## FeNi3 [Fm-3m]
DFT (PBE) results
net spin moment: 1.11 μB per atom
lab value: Fe0.25Ni0.75 (Pm-3m): saturation moment per atom = 1.22 μB (single crystal, 300 K, atomically ordered, volume magnetization)

## antimony(III) sulfide (Sb2S3), free-standing 2D crystal
DFT (PBE) results
lattice parameter a: 3.918 Å
average nearest-neighbor distance ⟨dNN⟩: 2.724 Å
thickness d from the bottommost to the topmost atom: 6.515 Å
shortest S nearest-neighbour distance: 2.678 Å
distance from S to its farthest first-shell neighbor: 2.906 Å

## Si3Ge5 [P-43m], +1% biaxial strain in the (001) plane, other dimensions held
CHGNet 0.3.0 (machine-learned potential) results
lowest q = 0 optical phonon frequency ν_opt (minus sign if imaginary): 41.84 cm⁻¹

## CdZnS2 [P3m1], +1.5% uniaxial strain along [1-100], other dimensions held
GLLB-SC results
hole eff. mass (directional harmonic avg.): 0.567 m0

## BaCuF4 [Cmc21], +2% uniaxial strain along [100], other dimensions held
DFT (PBE) results
electronic DOS in a window of about ±0.4 eV centered on the Fermi energy: 0.333 states/eV per atom

## TiHfBa2O6 [Fm-3m]
DFT (PBEsol) results
mass per unit volume: 7.372 g/cm^3
average nearest-neighbor distance ⟨dNN⟩: 2.173 Å
lattice parameter a: 8.133 Å

## AgScRb2Br6 [Fm-3m]
DFT (PBE) results
lattice parameter a: 11.06 Å
mass per unit volume: 3.948 g/cm^3
average nearest-neighbor distance ⟨dNN⟩: 2.933 Å
shortest Sc nearest-neighbour distance: 2.664 Å
distance from Sc to its farthest first-shell neighbor: 2.664 Å

## open-framework elemental silicon (Si24) [Cmcm]
DFT (PBE) results
atomic volume: 22.0 A^3/atom
lab value: Si (Fd-3m): volume = 20.02 Å³/atom (diffraction)

## Ti3Sr2BaO9 [P-3m1]
DFT (PBEsol) results
Voigt–Reuss–Hill shear modulus: 116.4 GPa
isotropic Young's modulus in the Voigt–Reuss–Hill (VRH) scheme: 288.4 GPa
C11: 341.5 GPa
C12: 106.3 GPa
C13: 105.0 GPa

## Ga5In3N8 [Pm], +1.5% biaxial strain in the (001) plane
DFT-LDA results
calculated direct band gap: 0.788 eV

## Th2N2BrCl [P21/m], +3% biaxial strain in the (001) plane, other dimensions held
r2SCAN meta-GGA results
calculated direct band gap: 3.354 eV

## IrLaSi3 [I4mm], -3% biaxial strain in the (001) plane, other dimensions held
optB88-vdW results
electronic DOS in a window of about ±0.2 eV centered on the Fermi energy: 0.302 states/eV per atom
E_strain: 30.58 meV per atom
half-trace of the in-plane stress tensor (compression negative): -9.354 GPa